[r²SCAN+rVV10] Al2CO (P-6m2), (11-20) surface, 6.9 Å film: electron affinity (EA) = 2.75 eV
[HSE06] wurtzite tin carbide: calculated Eg^dir = 1.901 eV
[r2SCAN] BaPb3 (R-3m), (0001) surface, 5.7 Å film: density of electronic states g(E) within roughly 0.2 eV on either side of the Fermi level = 0.438 states/eV per atom
[MACE-MPA-0 (machine-learned potential)] RuSi2 (Fm-3m): maximum zone-centre vibrational frequency of the computational cell = 330.4 1/cm
[r2SCAN] rock salt yttrium phosphide (Fm-3m): unit-cell parameter a = 5.682 angstrom; vs experiment: a = 5.661 Å (X-ray diffraction)
[LDA] orthorhombic germanium monosulfide (Pnma), two-dimensional structure, 3-layer stack: electron affinity (EA) = 3.82 eV; vs experiment: GeS (Pnma): electron affinity 4.11 eV (photoemission ionisation energy minus band gap)
[PBE] Sn3Ge3N8 (P-6), neutral V_Sn center, supercell size: 28 atoms: average outward displacement of the defect's nearest neighbors = 0.024 angstrom, maximum host-atom displacement = 0.362 angstrom
[PBE] IrNiGe2 (Pmn2_1), (100) surface, 5.4 Å slab: surface energy γ = 1.52 J m⁻²
[PBE+D3(BJ)] WMoO4 (Cm): static dielectric constant ε0 = 11.0
[PBE0@PBE] 24H-cadmium iodide, two-dimensional structure, 3-layer stack: electron affinity (EA) = 3.32 eV
[PBEsol] K4NaCl5 (Immm): unit-cell parameter a = 4.305 angstrom, b lattice parameter = 6.161 angstrom, length of lattice vector c = 21.70 angstrom, mass density = 2.057 g/cc, average nearest-neighbor distance = 3.013 angstrom, shortest nearest-neighbor distance = 2.896 angstrom
[GLLB-SC] Ge8SSe5Te2 (Pm): electron effective mass = 0.24 m₀
[PBE] Si5Ge3 (P-43m): Voigt–Reuss–Hill shear modulus = 57.93 GPa, VRH-averaged elastic modulus E = 139.2 GPa, Hill-averaged Poisson ratio = 0.202, Vickers hardness predicted by an empirical model = 8.747 GPa, longitudinal wave speed cL in a polycrystal = 6.698 km s⁻¹, transverse acoustic velocity vT in polycrystalline form = 4.094 km s⁻¹
[PBEsol] SnSi4C5 (Cm), P_C center (site 3 of 5), substituted fraction x = 1/15: unit-cell parameter a = 10.67 angstrom, b lattice parameter = 3.191 angstrom, length of lattice vector c = 7.891 angstrom, doped-site bond distance d_avg, averaged over the 2 nearest neighbours = 2.166 angstrom, change in cell volume per atom = 3.397 %
[PBEsol] Mg2Zn2SnSiO8 (Imm2): formation energy from the elements = -2.14 eV per atom
[PBEsol] Ba2SrSi6 (P-1), neutral V_Si center (site 1 of 3), 36-atom simulation cell, with respect to the elemental phases: defect formation enthalpy ΔHf = 1.05 eV
[r2SCAN] Ca2Au2Pb (P4/mbm), (100) surface, 7.9 Å slab (remark: doubtful): density of electronic states g(E) within roughly 0.2 eV on either side of the Fermi level = 0.522 states/eV per atom
[revPBE] platinum digermanide (Pnnm), (010) surface, 6.2 Å slab: workfunction = 4.43 eV
[r2SCAN] elpasolite dipotassium sodium hexafluoroaluminate, (110) surface, 8.6 Å slab: surface energy γ = 0.60 J m⁻²
[r2SCAN] silica (I-4), (110) surface, 18.8 Å slab: electron affinity (EA) = 4.14 eV; vs experiment: SiO2 (phase not stated): electron affinity 0.9 eV
[HSE06@PBE] Al2CS (R3m), (11-20) surface, 3.5 Å slab: ionisation energy = 5.44 eV
[PET-MAD-S 1.6 (machine-learned potential)] SnSi3SSe7 (P1): mean atomic volume = 27.1 Å³/atom
[PBE] TiNb (Pm-3m): calculated energy gap = 0.00 eV
[WC] platinum disulfide, two-dimensional structure: ionisation energy = 6.36 eV
[TPSS] InGaP2 (Pm), neutral V_Ga center (site 3 of 3), 24-atom simulation cell, with respect to the elemental phases (remark: doubtful: it includes the strain energy of another functional's geometry): defect formation enthalpy ΔHf = 3.77 eV
[PBEsol] rock salt scandium monoselenide (Fm-3m), (001) surface, 5.4 Å slab: workfunction = 3.47 eV
[PBE] iron palladium (R-3m), (11-20) surface, 5.4 Å slab: surface energy γ = 1.64 J m⁻²
[PBE] hexagonal lanthanum oxide, (0001) surface, 18.1 Å slab: ionisation energy = 5.53 eV
[PBEsol] Si2CGe (R3m), Mg_Si center (next to 1 Ge and 3 Si), substituted fraction x = 1/14: density of electronic states g(E) within roughly 0.4 eV on either side of the Fermi level = 0.173 states/eV per atom
[HSE06] lithium orthogermanate (Cmcm): calculated energy gap = 6.13 eV
[PET-MAD-S 1.6 (machine-learned potential)] TiGeSi (Fdd2), (010) surface, 10.7 Å film: surface energy γ = 1.73 J m⁻²
[PBEsol] Ag3In2BiO6 (C2/m), (010) surface, 5.1 Å slab: surface energy γ = 0.88 J m⁻²